Simulation summary

## A15 vanadium-gallium
DFT (PBEsol) results
cell parameter a: 4.740 Å
mass density: 6.938 g/cm³
average nearest-neighbor distance ⟨d_NN⟩: 2.440 Å
lab value: a = 4.818 Å, density = 6.64 g/cm³ (x-ray lattice parameters)

## D022 NbPd3 (space group I4/mmm)
DFT (PBE) results
mass density: 10.98 g/cm³
average nearest-neighbor distance ⟨d_NN⟩: 2.779 Å
cell parameter a: 3.930 Å
unit cell dimension c: 8.068 Å
⟨d_NN⟩ (Nb site, 12-fold coordination): 2.804 Å
lab value: a = 3.895, c = 7.913 Å (D022)

## hafnium orthosilicate (space group No. 164)
r2SCAN meta-GGA results
volume: 22.1 Å³/atom
lab value: HfSiO4 (I41/amd): volume = 10.73 Å³/atom (diffraction)

## rubidium fluoride (space group No. 194)
DFT (PBE) results
theoretical minimum vertical band gap: 4.843 eV
lab value: RbF (rock salt, Fm-3m): band gap = 10.3 eV (mostly low-temperature values)

## WMoS3Se (space group No. 156), (0001) biaxial strain, ε = -1.2%
GFN1-xTB (tight binding) results
remark: doubtful: it relaxed to a cell whose proportions differ from the given one's by over 8%
volume: 17.4 Å³/atom

## ScInN2 (space group R-3m), +3% biaxial strain in the (11-20) plane, other dimensions held
DFT (PBEsol) results
remark: doubtful
E(ε) − E(0): 29.20 meV atom⁻¹

## tetragonal tungsten silicide, (001) biaxial strain, ε = -2.4%
r2SCAN meta-GGA results
theoretical E_gap: 0.00 eV
lab value: WSi2 (hexagonal, P6222): band gap = 0.4 eV (film, from temperature dependence of resistivity, resistivity versus temperature)

## LiCuHBr (space group No. 156)
DFT (PBEsol) results
mass density: 4.353 g/cm³
average nearest-neighbor distance ⟨d_NN⟩: 2.029 Å
cell parameter a: 3.366 Å
unit cell dimension c: 5.886 Å
⟨d_NN⟩ (H site, 4-fold coordination): 1.942 Å

## MnFeNi6 (space group No. 123)
PET-OMat-S (machine-learned potential) results
heat of formation: -0.11 eV per atom

## double perovskite MgLa2TiO6, +3% axial strain along [100] at fixed cross-section
DFT (PBE) results
average nearest-neighbor distance ⟨d_NN⟩: 2.092 Å
shortest O–neighbor distance in the first coordination shell: 1.984 Å
distance from O to its farthest first-shell neighbor: 2.144 Å

## hexagonal tungsten disulphide, (0001) biaxial strain, ε = +1.5%
rVV10 results
volume: 19.0 Å³/atom
lab value: unstrained WS2 (P63/mmc): volume = 17.68 Å³/atom (diffraction)

## Cu4InBi (space group P-6m2), at 4 GPa
r2SCAN meta-GGA results
volume: 16.0 Å³/atom